First-principles data

- LaAl4 (space group No. 139), keeping the SrAl4 lattice: DFT-PBEsol D(E) averaged from about 0.2 eV below to about 0.2 eV above EF 0.522 states/eV per atom, polarization-averaged intraband plasma energy 4.988 eV, intraband plasma frequency ωp (E ∥ ab) 4.821 eV, bulk resistivity × MFP, directional mean 13.12 10⁻¹⁶ Ω m², product of resistivity and electron mean free path in the ab plane 14.91 10⁻¹⁶ Ω m²
- CuNi2Si (space group No. 225): r2SCAN+rVV10 D(E) averaged from about 0.2 eV below to about 0.2 eV above EF 0.496 states/eV per atom, average electron speed at the Fermi level 6.330 10⁵ m/s
- IrCuGa2 (space group No. 123): DFT-r2SCAN D(E) averaged from about 0.2 eV below to about 0.2 eV above EF 0.352 states/eV per atom, average electron speed at the Fermi level 4.863 10⁵ m/s, polarization-averaged intraband plasma energy 4.806 eV, intraband plasma frequency ωp (E ∥ ab) 4.373 eV, Drude plasma energy ħω_p along the c axis 5.571 eV, bulk resistivity × MFP, directional mean 14.53 10⁻¹⁶ Ω m²
- CsCl-type LiHg: DFT-PBE D(E) averaged from about 0.2 eV below to about 0.2 eV above EF 0.316 states/eV per atom, average electron speed at the Fermi level 11.44 10⁵ m/s, polycrystalline shear modulus in the Voigt-Reuss-Hill approximation 16.73 GPa, E_VRH 42.66 GPa, elastic stiffness constant C11 44.52 GPa, elastic stiffness constant C12 25.16 GPa
- TaMoCO (space group No. 156), keeping the TaMoCN lattice: RPBE D(E) averaged from about 0.2 eV below to about 0.2 eV above EF 0.514 states/eV per atom, average electron speed at the Fermi level 4.057 10⁵ m/s
- Ti2RuAl5 (space group No. 123), keeping the W2RuAl5 lattice: DFT-r2SCAN D(E) averaged from about 0.2 eV below to about 0.2 eV above EF 0.770 states/eV per atom
- fluorite-type LaH2 (space group No. 225), +1% biaxial strain parallel to (001): DFT-PBEsol D(E) averaged from about 0.2 eV below to about 0.2 eV above EF 0.321 states/eV per atom, average electron speed at the Fermi level 5.038 10⁵ m/s, polarization-averaged intraband plasma energy 3.917 eV, intraband plasma frequency ωp (E ∥ ab) 3.875 eV, Drude plasma energy ħω_p along the c axis 4.000 eV, bulk resistivity × MFP, directional mean 16.84 10⁻¹⁶ Ω m²; vs observed: LaH2 (Fm-3m): plasma energy 3.88 eV (film, ellipsometry)
- rock-salt NbC (space group Fm-3m), +2% biaxial strain in the (001) plane: DFT-r2SCAN D(E) averaged from about 0.2 eV below to about 0.2 eV above EF 0.369 states/eV per atom, average electron speed at the Fermi level 8.199 10⁵ m/s, polarization-averaged intraband plasma energy 7.480 eV, intraband plasma frequency ωp (E ∥ ab) 7.432 eV, Drude plasma energy ħω_p along the c axis 7.577 eV, bulk resistivity × MFP, directional mean 7.282 10⁻¹⁶ Ω m²
- NbHfCN (space group No. 123): PBE+SOC D(E) averaged from about 0.2 eV below to about 0.2 eV above EF 0.355 states/eV per atom, average electron speed at the Fermi level 7.926 10⁵ m/s
- NiCuSn (space group No. 107): BLYP D(E) averaged from about 0.2 eV below to about 0.2 eV above EF 0.424 states/eV per atom, average electron speed at the Fermi level 7.149 10⁵ m/s
- WTaAl2 (space group P4/mmm), on the lattice of TiTaAl2: DFT (LDA) D(E) averaged from about 0.2 eV below to about 0.2 eV above EF 0.630 states/eV per atom, average electron speed at the Fermi level 4.844 10⁵ m/s
- O3-NaTiO2: DFT-PBE D(E) averaged from about 0.2 eV below to about 0.2 eV above EF 0.534 states/eV per atom, average electron speed at the Fermi level 2.910 10⁵ m/s